{"formula": "orthorhombic CuZr₂B₂", "sg": "Cmmm", "xc": "r²SCAN", "mean atomic volume [Å³/atom]": 13.2}
{"formula": "Zr4CN3", "sg": "R-3m", "case": "at 3 GPa", "xc": "r²SCAN", "mean atomic volume [Å³/atom]": 12.2}
{"formula": "tetragonal AuTiZr₂", "sg": "P4/mmm", "case": "+0.8% (100) biaxial strain", "xc": "r²SCAN", "mean atomic volume [Å³/atom]": 20.2}
{"formula": "ZrTiSe2S4", "sg": "Pm", "xc": "GFN1-xTB (tight binding)", "remark": "doubtful: it relaxed to a cell whose proportions differ from the given one's by over 8%", "mean atomic volume [Å³/atom]": 18.0}
{"formula": "trigonal Al₂VTi₃N₂", "sg": "P3m1", "xc": "r²SCAN+SOC", "mean atomic volume [Å³/atom]": 12.7}
{"formula": "MnP-type VS", "xc": "HSE06", "mean atomic volume [Å³/atom]": 13.3, "observed": "volume = 14.11 Å³/atom (diffraction)"}
{"formula": "trigonal Sc₂MgGeO₆", "sg": "P3̄m1", "case": "+1.6% (0001) biaxial strain", "xc": "LDA", "mean atomic volume [Å³/atom]": 11.4}
{"formula": "tetragonal Au₃NbMg₂", "sg": "P4/mmm", "xc": "PET-OMat-S (machine-learned potential)", "mean atomic volume [Å³/atom]": 17.8}